Simulation summary

## VPtGa [No. 216]
SCAN results
direction-averaged hole mass m$_h$ (harmonic mean): 0.442 m0

## Ni$_2$PtAg$_3$Bi$_6$ [No. 148], (0001) in-plane biaxial strain of +1%
PET-OMAD-S (machine-learned potential) results
remark: without LO-TO splitting
top zone-centre optical mode: 178 cm-1

## SrSnHgO$_2$Br$_2$ [No. 8]
DFT (r2SCAN) results
mean first-shell distance ⟨R⟩ for the Br site: 3.247 Å

## rock-salt CuO
r2SCAN+rVV10 results
electronic DOS in a window of about ±0.4 eV centered on the Fermi energy: 0.716 states/eV per atom

## TaWSSe$_3$ [No. 156]
r2SCAN+D3(BJ) results
unit-cell edge length a: 3.342 Å
c-axis length: 12.80 Å
crystal density: 8.502 g cm⁻³
average nearest-neighbor distance: 2.517 Å

## Pt$_4$NbW$_3$ [No. 139]
HSE12 results
calculated band gap: 0.0 eV

## Cs$_2$HgFBr$_3$ [No. 71]
DFT (r2SCAN) results
mean high-frequency relative permittivity: 3.286
directionally averaged long-wavelength refractive index: 1.813

## La$_2$CuOsSi$_6$ [No. 38]
PET-OMAD-S (machine-learned potential) results
atomic volume: 17 A^3/atom

## Sc2GaAlN4 [P4/mmm], +2.4% biaxial strain in the (001) plane
hybrid DFT (HSE06) results
unit-cell edge length a: 3.142 Å
c-axis length: 8.565 Å
crystal density: 4.766 g cm⁻³
average nearest-neighbor distance: 2.118 Å
shortest N nearest-neighbour distance: 2.075 Å
longest N bond length in the first coordination shell: 2.222 Å

## LiCuAl$_2$Se$_4$ [No. 82]
evGW@r2SCAN results
calculated minimum direct band gap: 3.338 eV

## InSbSe [Pm]
DSH results
calculated band gap: 1.6 eV

## L12 ZrRh3 [Pm-3m], +2.4% biaxial strain in the (111) plane
r2SCAN-L results
atomic volume: 16 A^3/atom
observed: unstrained ZrRh3 (Pm-3m): volume = 15.14 Å³/atom (diffraction)

## LiCo$_2$Ge [No. 139]
DFT (PBEsol) results
electronic DOS in a window of about ±0.4 eV centered on the Fermi energy: 0.874 states/eV per atom

## AgIn$_2$PS$_2$ [No. 119]
DFT (PBEsol) results
atomic volume: 24 A^3/atom

## YPtAu$_2$ [No. 123]
DFT (r2SCAN) results
atomic volume: 19 A^3/atom

## Sc$_2$N [No. 186]
MACE-MPA-0 (machine-learned potential) results
c$_{44}$: 35.64 GPa
Hill-averaged Poisson ratio: 0.250
longitudinal sound velocity v$_l$ (polycrystalline): 6.929 km/s
transverse acoustic velocity v$_T$ in polycrystalline form: 4.000 km/s
Debye temperature from elastic constants: 521.6 K

## Hf$_3$Zn$_2$In [No. 123], under uniaxial strain of +1% in the [001] direction, other dimensions fixed
DFT (r2SCAN) results
electronic DOS in a window of about ±0.2 eV centered on the Fermi energy: 0.721 states/eV per atom
E$_{strained}$ − E$_{unstrained}$: 0.746 meV per atom
uniaxial tensile stress (negative in compression): 1.488 GPa

## BeCdGe$_2$As$_4$ [No. 82]
DFT (PBEsol) results
atomic volume: 22 A^3/atom

## Ca$_2$LaTaO$_6$ [No. 148]
r2SCAN+D3(BJ)-ATM results
atomic volume: 14 A^3/atom

## LiCa$_2$AgBr$_6$ [No. 146]
r2SCAN+D4 results
atomic volume: 28 A^3/atom

## Mn$_2$VO$_4$ [No. 12], same cell size and shape as Zn$_2$VO$_4$
HISS results
total magnetic moment per atom: 1.6 μB/atom

## VCo [No. 65]
SevenNet-l3i5 (machine-learned potential) results
remark: doubtful: it relaxed to a cell whose proportions differ from the given one's by over 8%
atomic volume: 12 A^3/atom

## Rb$_2$PdAgF$_6$ [No. 225]
DFT (PBEsol) results
ΔE$_f$: -1.9 eV/atom

## CaBiS$_2$Br [No. 12], +3% biaxial strain parallel to (010), zero out-of-plane strain
WC results
calculated band gap: 1.9 eV

## SrHgSn [P63mc], -2% uniaxial strain along [0001]
DFT (r2SCAN) results
remark: without LO-TO splitting
top zone-centre optical mode: 140 cm-1

## InNbO$_3$ [No. 99]
MS2 results
remark: doubtful: it includes the strain energy of another functional's geometry
ΔE$_f$: -2.0 eV/atom

## MgZn$_2$S$_3$ [No. 119], +1.5% shear deformation between [001] and [110]
GW (G0W0@r2SCAN) results
calculated minimum direct band gap: 3.955 eV

## ScGaAl$_2$N$_4$ [No. 6]
PET-MAD-S 1.6 (machine-learned potential) results
remark: without LO-TO splitting
top zone-centre optical mode: 776 cm-1

## In6GaP2As5 [R3m]
DFT (r2SCAN) results
remark: without LO-TO splitting
top zone-centre optical mode: 328 cm-1

## Sn$_4$S$_6$TeSe [No. 8]
r2SCAN+rVV10 results
electronic DOS in a window of about ±0.4 eV centered on the Fermi energy: 0.077 states/eV per atom

## CdZn3O4 [R3m]
DFT (PBEsol) results
ΔE$_f$: -1.3 eV/atom

## Co$_2$GaAl [No. 225]
TPSS results
electronic DOS in a window of about ±0.2 eV centered on the Fermi energy: 0.563 states/eV per atom
mean magnitude of the group velocity on the Fermi surface: 2.766 10⁵ m/s